crystal; symmetry; case; method; remark; result; experiment
monoclinic PdP2; C2/c, no. 15; -; PBEsol; -; "Hill shear modulus 62.28 GPa; modulus of elasticity (Hill average) 160.1 GPa; Poisson's ratio (Voigt–Reuss–Hill average) 0.285; longitudinal acoustic velocity (polycrystalline average) 6.040 km s⁻¹; transverse elastic wave velocity in the polycrystal 3.312 km s⁻¹"; -
hexagonal Ta5N6; P6_3/mcm, no. 193; -; LDA; doubtful; electronic DOS in a window of about ±0.4 eV centered on the Fermi energy 0.281 states/eV per atom; -
hexagonal TmLa; P-6m2, no. 187; -; PBE; -; "electronic DOS in a window of about ±0.2 eV centered on the Fermi energy 4.574 states/eV per atom; mean magnitude of the group velocity on the Fermi surface 0.885 10⁵ m/s; degree of spin polarisation around EF -70.06 %; largest atomic spin magnetic moment 1.255 Bohr magnetons"; -
nickeline (NiAs); P63/mmc; +2% biaxial strain in the (10-10) plane; PBE; without LO-TO splitting; highest optical phonon frequency at Γ 261 cm^-1; -
cubic VN; Fm-3m, no. 225; -; PBEsol; -; V/N 8.4 A^3/atom; volume = 8.79 Å³/atom (diffraction)
GeSb2Se4; -; sheet, -1.5% biaxial strain in its plane; rev-vdW-DF2; -; calculated minimum direct band gap 0.493 eV; -
hexagonal Pt6GeSi2; P-62m, no. 189; -; r2SCAN; -; electronic DOS in a window of about ±0.2 eV centered on the Fermi energy 0.193 states/eV per atom; -
monoclinic Sn3Ge4Si3; Cm, no. 8; +2% equibiaxial strain in (11-20); vdW-DF-C09; -; V/N 26.6 A^3/atom; -